Computed values

At the r2SCAN meta-GGA level, ordered TiSi0.5Ge0.5 in C2/m (remark: doubtful: it includes the strain energy of another functional's geometry) shows a ΔHf of -0.50 eV per atom.
At the GGA-PBE level, InAlO3 in P1 shows a unit-cell parameter a of 3.131 Å, a unit-cell edge length b of 6.267 Å and a c of 6.470 Å.
At the GGA-PBE level, a (111) film of AuBi2 (about 8 Å thick) shows a D(E) averaged from about 0.2 eV below to about 0.2 eV above EF of 0.452 states/eV per atom.
At the DFT-LDA level, an ordered Sc0.25Ga0.25Al0.5N(110) slab in P4mm (10.7 Å film) shows an electron affinity of 3.54 eV.
At the PET-OMat-S (machine-learned potential) level, LiAgTaNbTe6 in Cm shows a ΔHf of -0.37 eV per atom.
According to DFT-LDA, ordered FeTe1.5Se0.5 in Pm has a cell volume per atom of 19.3 A^3/atom.
According to AM05, the (001) facet of iron trigallide (FeGa3) in P4_2/mnm (9.8 Å film) (remark: doubtful: it includes the strain energy of another functional's geometry) has an E_surf of 1.99 J/m2.
According to vdW-DF-C09, a neutral molybdenum-on-tantalum antisite defect (Mo_Ta) (site 2 of 2) in TaMoN2 in P3m1 (32-atom cell) has a D(E) averaged from about 0.4 eV below to about 0.4 eV above EF of 0.319 states/eV per atom.
At the vdW-DF-cx level, FeIrAl2 in Fm-3m shows a D(E) averaged from about 0.2 eV below to about 0.2 eV above EF of 0.649 states/eV per atom, a ⟨vF⟩ of 3.967 10⁵ m/s, an electron spin polarization in an energy window around EF of -25.51 % and a largest atomic spin magnetic moment of 0.203 μB.
According to RPBE, substitutional phosphorus on the sulfur site (P_S) in a sheet of tantalum disulfide (TaS2) (1 in 24) has a WF of 5.87 eV.
According to GGA-PBE, a RhPt(11-20) slab in R-3m (9.7 Å film) has a ⟨dNN⟩ of 2.673 Å, a z_max − z_min of the slab's atomic positions of 8.124 Å and a shortest nearest-neighbor distance of 2.635 Å.
At the MACE-MPA-0+D3(BJ) (machine-learned potential) level, a sheet of ordered Cd0.5Zn0.5Cl2 in C2/m (1 layer) shows a cleavage energy of 0.21 J/m2.
According to GGA-PBE, a neutral Sb vacancy (site 3 of 4) in GaAl3Sb4 in P1 (32-atom cell) has a mean radial shift ⟨Δr⟩ of the defect's first neighbours (negative if inward) of -0.306 Å and a maximum host-atom displacement Δr_max of 0.794 Å.
At the r2SCAN meta-GGA level, a PdNiSi2(001) slab in P2_1 (4.6 Å film) shows a D(E) averaged from about 0.2 eV below to about 0.2 eV above EF of 0.363 states/eV per atom.
At the GGA-PBEsol level, Al2B2SbP3 in Fmm2 shows a ΔE_mix vs. P-4m2 AlBSb2 and P-4m2 AlBP2 of 43.56 meV per atom.
At the HSE06@PBE level, a neutral indium-on-gallium antisite defect (In_Ga) (site 1 of 2) in ordered In0.5Ga0.25Al0.25N in Cm (32-atom cell) shows a calculated maximum bandgap in the neighbourhood of the Fermi energy of 1.564 eV and a calculated ε(lowest unoccupied) − ε(highest occupied) of 1.564 eV.
According to GGA-PBEsol, B substituting for Ge (site 2 of 2) in Ge2PbC3 in P3m1 (1 in 8) has a D(E) averaged from about 0.4 eV below to about 0.4 eV above EF of 0.112 states/eV per atom.
At the DFT-LDA level, substitutional nitrogen on the sulfur site (N_S) in TaWS2Se2 in P-6m2 (1 in 8) shows a D(E) averaged from about 0.4 eV below to about 0.4 eV above EF of 0.428 states/eV per atom.
At the r2SCAN+rVV10 level, a fcc iridium(110) slab (4.1 Å film) shows a WF of 4.83 eV. In experiments on it, the work function is 5.42 eV (single crystal, (110) face, recommended value from a review of measurements).
According to HSE06@PBE, a GeSiN2O(010) slab in Cc (11.4 Å film) has a calculated bandgap of 3.72 eV.
According to rSCAN, WSSe in R3m has a calculated minimum vertical band gap of 1.909 eV. Experiment gives WSSe (alloy, P63/mmc) an optical gap of 1.77 eV (1 layer, micro-photoluminescence peak).
According to GGA-PBEsol, K3NaTe2O6 in P-3 has a unit-cell parameter a of 6.110 Å, a c of 6.717 Å, a density of 3.759 g/cc, a ⟨dNN⟩ of 2.147 Å and a mean Te–neighbor distance (3 nearest neighbors) of 1.882 Å.
According to r2SCAN+D3(BJ), a neutral molybdenum vacancy (V_Mo) (site 1 of 2) in ordered W0.5Mo0.5S1.75Se0.25 in P3m1 (36-atom cell) (remark: doubtful: the moment doesn't fit the electron count, so bands are partly filled on this k-mesh) has a M_tot per cell of 1.001 μB and a largest atomic spin magnetic moment of 0.128 μB.
At the DFT-LDA level, the (11-20) surface of Al4P2AsSb in R3m (4.1 Å film) shows an electron affinity of 3.93 eV.
At the r2SCAN meta-GGA level, an ordered RuP0.5Sb0.5(100) slab in Pmn2_1 (6.3 Å film) shows a WF of 4.90 eV.
At the GGA-PBEsol level, HfZrTi2O8 in C222 shows a mean clamped-ion dielectric constant of 5.508 and a polarization-averaged long-wavelength refractive index of 2.347.
According to LDA+U, Fe substituting for Al in AlN in F-43m (1 in 27) has a M_tot per cell of 5 μB and a largest atomic spin magnetic moment of 3.976 μB.
According to PBE+D3(BJ), ordered W0.75Mo0.25Te0.75Se1.25 in Pm has a mean Se–neighbor distance (3 nearest neighbors) of 2.563 Å.
At the PET-OMat-S (machine-learned potential) level, a PtNi4Al5(110) slab in P4/mmm (8.2 Å film) shows an E_surf of 1.43 J/m2.
According to GGA-PBE, the (001) facet of sodium tetraselenophosphate (Na3PSe4) in P-42_1c (11.2 Å film) has an ionization energy of 5.46 eV.
At the PET-OMat-S (machine-learned potential) level, chalcopyrite AgInSe2 in I-42d shows a cell volume per atom of 29.0 A^3/atom. As measured, it has a volume of 27.00 Å³/atom (diffraction).
According to r2SCAN meta-GGA, hexagonal close-packed lanthanum has a unit-cell parameter a of 3.814 Å, a c of 6.032 Å, a density of 6.070 g/cc, a ⟨dNN⟩ of 3.734 Å and a mean La–neighbor distance (12 nearest neighbors) of 3.774 Å. As measured, La (hexagonal, P63/mmc) has a density of 6.145 g/cm³ (293 K).